Computed values

PET-OMat-S (machine-learned potential) predicts that MoAlGe (space group P3212) has a formation energy from the elements of -0.26 eV atom⁻¹.
r2SCAN predicts that ordered Si0.5Ge0.5SSe (space group #11) (remark: doubtful: it includes the strain energy of another functional's geometry) has a formation energy from the elements of -0.31 eV atom⁻¹.
PBEsol predicts that GaAlO3 (space group #31) has a formation energy from the elements of -2.36 eV atom⁻¹.
PBE+D3(BJ) gives a 2D sheet of H3OF (space group #62) (thickness 1 layer) a formation energy from the elements of -1.34 eV atom⁻¹.
MACE-MPA-0+D3(BJ) (machine-learned potential) predicts that Cd2In3GaO8 (space group R-3m) has a formation energy from the elements of -1.70 eV atom⁻¹.
PET-MAD-S 1.6 (machine-learned potential) predicts that Al3GaAs2Sb2 (space group P3m1) has a formation energy from the elements of -0.36 eV atom⁻¹.
PET-OMAD-S (machine-learned potential) predicts that CdIn (space group #129) has a formation energy from the elements of 0.02 eV atom⁻¹.
PBE predicts that a 2D sheet of Bi3Sb3Se5S4 has a formation energy from the elements of -0.30 eV atom⁻¹.
PET-OMAD-S (machine-learned potential) predicts that HfTaN2 (space group #187) has a formation energy from the elements of -1.60 eV atom⁻¹.
rev-vdW-DF2 predicts that a sheet of Sn3V2O8 (space group C2) (1 layer) has a formation energy from the elements of -2.00 eV atom⁻¹.
PET-OMat-S (machine-learned potential) predicts that lautite (CuAsS) has a formation energy from the elements of -0.18 eV atom⁻¹. In experiments on CuAsS (Pnma), the formation enthalpy is -0.2215 eV/atom (298 K, EMF with Cu+ solid electrolyte).
PBEsol predicts that Hf2RuNi (space group #123) has a formation energy from the elements of -0.57 eV atom⁻¹.
PBE gives Cd5HgS3Te3 (space group #6) a formation energy from the elements of -0.44 eV atom⁻¹.
PBE+D3(BJ) predicts that In2GaSe2S (space group Cm) has a formation energy from the elements of -0.52 eV atom⁻¹.
PBE gives V4Sn3GeH4 (space group P-6m2) a formation energy from the elements of 0.00 eV atom⁻¹.
MACE-MPA-0+D3(BJ) (machine-learned potential) predicts that ordered InTe0.5Se0.25S0.25 (space group #8) has a formation energy from the elements of -0.38 eV atom⁻¹.
TPSS gives ordered Hf0.2Ti0.8N (space group #166) (remark: doubtful: it includes the strain energy of another functional's geometry) a formation energy from the elements of -1.79 eV atom⁻¹.
PBEsol+D3(BJ) gives KAlGeO4 (space group P31c) (remark: doubtful: it includes the strain energy of another functional's geometry) a formation energy from the elements of -2.29 eV atom⁻¹.
PET-OMat-S (machine-learned potential) gives GaScAl2N4 (space group Pm) a formation energy from the elements of -1.23 eV atom⁻¹.
r2SCAN+D3(BJ) gives ordered Sc0.4In0.2Ga0.4N (space group #8) (remark: doubtful: it includes the strain energy of another functional's geometry) a formation energy from the elements of -0.94 eV atom⁻¹.
revPBE predicts that K2PtSi2 (space group P-3m1) (remark: doubtful: it includes the strain energy of another functional's geometry) has a formation energy from the elements of -0.05 eV atom⁻¹.
PBEsol predicts that Zn6S5Se (space group #115) has a formation energy from the elements of -0.80 eV atom⁻¹.
revPBE predicts that SnPbAl4O8 (space group #6) (remark: doubtful: it includes the strain energy of another functional's geometry) has a formation energy from the elements of -2.37 eV atom⁻¹.
PET-MAD-S 1.6+D3(BJ) (machine-learned potential) predicts that ordered CsMg0.5Cd0.5Br3 (space group #164) has a formation energy from the elements of -1.89 eV atom⁻¹.